DFT results

formula, space group, theory, mean atomic volume [Å^3/atom], lab value
ScNi2Si, P63/mmc, r2SCAN, 14, -
FrTbTe2, R-3m, r2SCAN+rVV10, 40, -
Mg-Nb-Ga compound Mg6NbGa12, R-3, r2SCAN, 18, -
Mo-Rh-Pt compound MoRhPt3, Cm, r2SCAN, 15, -
tantalum telluride (TaTe3), P21/m, r2SCAN+rVV10, 28, -
LuRh4B4, P42/nmc, r2SCAN, 11, LuRh4B4 (Ccce): volume = 11.36 Å³/atom (diffraction)
ScHf3Pt4, Pm, r2SCAN, 19, -
Pd-Au-Al compound Pd2AuAl2, P4/mbm, r2SCAN, 15, -
barium palladium antimonide (Ba3PdSb2), Pnma, r2SCAN+rVV10, 36, -
Ba-Pd-In compound BaPd2In, R-3m, r2SCAN, 26, -
calcium rhodium silicide (Ca2Rh3Si5), C2/c, r2SCAN, 16, -
KNpO2(CO3), P63/mmc, r2SCAN, 14, -
C10H12INO6S, P1, r2SCAN+rVV10, 10, -
Cu-Al compound Cu6Al, R-3, r2SCAN, 12, -
Sr-Zn-Al compound Sr2ZnAl2, C2/m, r2SCAN, 28, -
cesium potassium ruthenium chloride (Cs2KRuCl6), Fm-3m, r2SCAN+rVV10, 30, -
Y-In compound YIn2, I41/amd, r2SCAN, 25, -
Zr4CoAl, P4/mcc, r2SCAN, 20, -
Ca6Pd2Al, Immm, r2SCAN, 29, -
V-W-Mo compound V2W3Mo4, P-3m1, r2SCAN, 15, -
K2CeI6, R-3, r2SCAN+rVV10, 44, -
RbCON4H, P-1, r2SCAN, 14, "volume = 14.21 Å³/atom (298 K, diffraction)"
WO(PO4), C2/c, r2SCAN+U, 12, WO(PO4) (Pna21): volume = 13.67 Å³/atom (diffraction)
hafnium arsenide (Hf3As2), Pnma, r2SCAN, 19, -